Task: estimate the DFT-HSE06 result for LaAlN2 [P3121].
Answer: electronic contribution to the dielectric constant 5.80, min. optical phonon freq. (Γ point) 115 cm-1 and highest zone-centre vibrational frequency including the LO shift 860 cm-1

Task: estimate the r2SCAN, at 300 K with vibrations result for the beryllium gallium oxide BeGa2O4 [I-42d].
Answer: vibrationally corrected r²SCAN volume at 300 K 10.14 Å³ per atom

Q: What does DFT-r2SCAN give for the (01-12) facet of yttrium tantalum carbide YTa2C3 [P-3m1]?
A: The surface energy is 1.41 J/m².

Task: estimate the DFT-r2SCAN result for 1T-tantalum disulfide.
Answer: root-mean-square Fermi speed ⟨v_F²⟩^(1/2) 5.94 10⁵ m/s, plasma frequency ω_p along a 5.70 eV, Drude plasma frequency for E ∥ b 5.70 eV, ω_p,c 2.07 eV and average in-plane plasma frequency (r2SCAN) 5.70 eV

Q: What does DFT-r2SCAN give for the (001) surface of Mo10Re3Al [P4/mmm]?
A: The vacuum work function is 4.28 eV.

Task: estimate the DFT-r2SCAN result for Be2HfO4 [C222].
Answer: enthalpy of formation -3.03 eV atom⁻¹

Q: What does r2SCAN, for the best-conducting or the mean polarisation give for Cr3SnS8 [R-3m] (remark: above a zero of ε1 at 0.84 eV that is too damped to count)?
A: The lowest plasmon energy for the electric field along the most conductive direction or averaged over directions is 20.40 eV.

Q: What does r2SCAN+U give for CuTcO4 [P3121]?
A: The volume per atom is 16.6 Å³ per atom.

Task: estimate the r2SCAN+rVV10 with the gap of HSE06, with independent particles result for La5YO6Te3 [Imm2] (gap: HSE06, wavelength: 201, period: 100, width: 30, height: 150).
Answer: thin-film refractive index (n) at λ = 201 nm 2.39 and imaginary part of the film's refractive index at 201 nm 1.28

Task: estimate the DFT-HSE06 result for the magnesium gallium tin oxide MgGa2SnO6 [R3].
Answer: net spin moment 0.00 μB/atom

Q: What does r2SCAN+rVV10 give for bismuth-II?
A: The enthalpy of formation is 0.07 eV atom⁻¹.

Q: What does DFT-PBEsol give for the potassium aluminum oxide K6AlO3 [P-1]?
A: The volume per atom is 37.9 Å³ per atom.

Q: What does phonons at Γ and the response to a field (r2SCAN+rVV10) give for the beryllium tin antimonide BeSnSb2 [I-42d]?
A: The relative permittivity ε_r (static, AMSET input) is 15.0 and the effective polar optical phonon energy ħω_po is 17 meV.

Task: estimate the r2SCANh result for Al2GeTe [I-42d].
Answer: net spin moment 0.00 μB/atom

Q: What does DFT-r2SCAN give for LaGaGeO5 [Pbam]?
A: The enthalpy of formation is -2.56 eV atom⁻¹.

Q: What does DFT-r2SCAN give for the Fe-Co-Ni-Pt compound FeCo2Ni3Pt3 [Pmmm]?
A: The G is 98 GPa and the E is 256 GPa.

Q: What does DFT-r2SCAN give for AcHO [Pnma]?
A: The compression modulus is 80 GPa.

Task: estimate the r2SCAN+rVV10 result for the gallium aluminum antimonide GaAl4Sb5 [Imm2].
Answer: enthalpy of formation -0.23 eV atom⁻¹

Q: What does DFT-r2SCAN give for Ag2Mg4ScAlS8 [Cmmm]?
A: The enthalpy of formation is -1.37 eV atom⁻¹.

Q: What does DFT-HSE06 give for RbCdCl3 [Pnma]?
A: The computed band-gap energy is 5.12 eV.

Task: estimate the a learned potential, harmonic, on a structure that the potential relaxed and DFT didn't result for Cr3GeB4 [P-6m2].
Answer: minimum optical mode frequency at Γ from a machine-learning force field (MLFF, imaginary modes negative) 139 cm-1, MLIP highest zone-center phonon frequency without the non-analytical correction 947 cm-1, MLIP-predicted frequency of the softest cell-doubling mode (negative for an unstable mode) 79 cm-1, frequency of the most unstable phonon mode with a machine-learned interatomic potential (negative, or 0 if all modes are stable) 0 cm-1, phonon ω_max (MLIP) 985 cm-1 and average phonon frequency from a machine-learning interatomic potential 451 cm-1

Q: What does r2SCAN+D4 give for arsenic trioxide [P21] (remark: without LO-TO splitting)?
A: The highest optical phonon frequency at Γ is 833 cm-1.
In experiments on As2O3 (P21/c), the highest zone-centre phonon is 814 cm⁻¹ (Raman).

Q: What does DFT-HSE06 give for CdZn3Se2S2 [P-4m2]?
A: The computed smallest valence-to-conduction band separation at the same k-point is 2.28 eV, the D_calc is 4.83 g/cm3 and the energy above the lowest-energy combination of other phases is 28 meV per atom.

Q: What does DFT-r2SCAN give for Tm3O4F [C2/m]?
A: The volume per atom is 12.7 Å³ per atom.